| Formula | Symmetry | Case | Theory | Remark | Result | experimental value |
|---|---|---|---|---|---|---|
| Ca2Zn3Si | R-3m | - | PET-OMAD-S (machine-learned potential) | - | lowest q = 0 optical phonon frequency ν_opt (minus sign if imaginary) 100.5 cm⁻¹ | - |
| ordered In0.5Ga0.5S | - | two-dimensional crystal, in the unit cell of InGaSe2 | HSE06 | - | electron affinity 4.7 eV | - |
| IrPtAgAl | P4mm | - | SevenNet-l3i5 (machine-learned potential) | - | lowest q = 0 optical phonon frequency ν_opt (minus sign if imaginary) 65.14 cm⁻¹ | - |
| Zn2CdMg2Se5 | No. 44 | - | MACE-MPA-0 (machine-learned potential) | - | atomic volume 26 A^3/atom | - |
| VTaC2 | No. 187 | - | PBE | - | density of states N(E) averaged over approximately EF ± 0.2 eV 0.468 states/eV per atom | - |
| Ca3BeF8 | Cmmm | - | PBE | doubtful | hole eff. mass (directional harmonic avg.) 5.523 m_e | - |
| ScLaMgO4 | No. 107 | pressurized to 8 GPa | GW (G0W0 from PBE) | - | calculated lowest direct bandgap 4.521 eV | - |
| GaAlN2 | P3m1 | -0.5% biaxial strain in the (0001) plane | PBE | - | conduction-band effective mass 0.25 m_e | - |
| TaAlS4 | No. 65 | -1% strain applied along the [100] axis | PBEsol | - | a-axis lattice constant 7.930 Å; lattice parameter b 8.452 Å; lattice constant c 3.450 Å; ρ 4.828 g/cm³; average nearest-neighbour interatomic distance 2.364 Å; shortest S–neighbor distance in the first coordination shell 2.311 Å | - |
| CdSnO2 | P4/nmm | - | LDA | - | hole eff. mass (directional harmonic avg.) 0.872 m_e | - |
| TiBi2ScO6 | No. 146 | - | SevenNet-l3i5 (machine-learned potential) | without LO-TO splitting | top zone-centre optical mode 557 cm⁻¹ | - |
| Al2Ga2P3As | No. 38 | - | PBEsol | - | lowest q = 0 optical phonon frequency ν_opt (minus sign if imaginary) 65.92 cm⁻¹; ε∞ (isotropic average) 9.908; mean long-wavelength refractive index 3.148 | - |
| polar orthorhombic zirconia | - | (001)-plane biaxial strain: +1%, cell clamped out of plane | PBE | - | calculated lowest direct bandgap 3.900 eV | unstrained ZrO2 (monoclinic, P21/c): smallest direct gap = 5.3 eV (electron energy loss spectroscopy) |
| zinc tin arsenide | No. 156 | - | PET-OMat-S (machine-learned potential) | - | lowest q = 0 optical phonon frequency ν_opt (minus sign if imaginary) 38.64 cm⁻¹ | - |
| In2Co3Te2 | No. 166 | ferromagnetically ordered | PBEsol | - | heat of formation 0.0 eV atom⁻¹ | - |
| CuPtMnCo2Al5 | No. 6 | - | LDA | - | density of states N(E) averaged over approximately EF ± 0.2 eV 0.573 states/eV per atom; near-EF spin polarization -4.58 %; maximum local spin moment 1.266 μ_B | - |
| Al2Nb3Ti3C4 | No. 164 | (10-10) in-plane biaxial strain of +3% | PBE | - | lattice constant c 19.49 Å; ρ 5.271 g/cm³; average nearest-neighbour interatomic distance 2.278 Å; shortest Nb–neighbor distance in the first coordination shell 2.164 Å; maximum first-shell bond length around niobium 2.267 Å; relative change in the (10-10) interplanar spacing -1.360 % | - |
| LaMn2Ge2 | I4/mmm | - | PBEsol | - | atomic volume 17 A^3/atom | - |
| Pb2HfRuO6 | I4mm | - | PBEsol | - | ρ 10.05 g/cm³; average nearest-neighbour interatomic distance 2.106 Å; a-axis lattice constant 5.697 Å; lattice constant c 8.045 Å; average nearest-neighbor distance at the 6-coordinate Ru site 1.963 Å | - |
| ordered Ta0.25Nb0.75N | No. 187 | (10-10) in-plane biaxial strain of +1% | PBEsol | - | atomic volume 11 A^3/atom | - |
| VTiO4 | No. 65 | (010) in-plane biaxial strain of +1% | PBE | - | calculated energy gap 0.0 eV | - |
| Sc2SeTe2 | - | sheet, +1% uniaxial strain in its plane, at right angles to a shortest lattice vector | PBE | - | ionization potential 5.3 eV | - |
| cubic Li3Bi | Fm-3m | -1.2% biaxial strain in the (001) plane | PBE | - | lowest q = 0 optical phonon frequency ν_opt (minus sign if imaginary) 156.0 cm⁻¹ | - |
| AlInPAs | No. 25 | (001) in-plane biaxial strain of -3% | PBE0@PBE | - | calculated lowest direct bandgap 2.335 eV | - |
| NbInAg2O5 | No. 99 | - | PBE | - | atomic volume 15 A^3/atom | - |
| ordered Ta0.5Nb0.5P | No. 44 | - | r2SCAN | - | ρ 8.801 g/cm³; average nearest-neighbour interatomic distance 2.532 Å | - |
| Ta2Nb3C5 | P-6m2 | - | PBEsol | - | ρ 10.26 g/cm³; average nearest-neighbour interatomic distance 2.256 Å; a-axis lattice constant 3.027 Å; lattice constant c 14.29 Å; average nearest-neighbor distance at the 6-coordinate C site 2.258 Å | - |
| wurtzite gallium nitride | - | (0001) in-plane biaxial strain of +1.5% | PBE | - | low-frequency dielectric constant 11 | unstrained GaN (wurtzite, P63mc): static permittivity = 8.9 |
| YFeNb2O8 | P2/c | - | PBE+U | - | total magnetic moment per atom 0.0 μB/atom | - |
| rutile VO2 | P42/mnm | - | PBEsol | - | density of states N(E) averaged over approximately EF ± 0.2 eV 0.503 states/eV per atom; near-EF spin polarization 82.17 %; polycrystalline shear modulus in the Voigt-Reuss-Hill approximation 119.5 GPa; Hill-averaged Young's modulus 308.8 GPa; elastic stiffness c11 328.3 GPa; elastic stiffness c12 242.8 GPa | - |
| BaPbZr2O6 | Pmm2 | - | MACE-MPA-0+D3(BJ) (machine-learned potential) | - | polycrystalline shear modulus in the Voigt-Reuss-Hill approximation 69.82 GPa; Hill-averaged Young's modulus 180.8 GPa; isotropic Poisson ratio (VRH) 0.294; polycrystalline longitudinal elastic wave velocity vl 5.909 km s⁻¹; vt (polycrystal) 3.190 km s⁻¹; θD from the mean sound velocity 429.1 K | - |
| Al5Co2 | No. 194 | - | r2SCAN | - | density of states N(E) averaged over approximately EF ± 0.4 eV 0.256 states/eV per atom | - |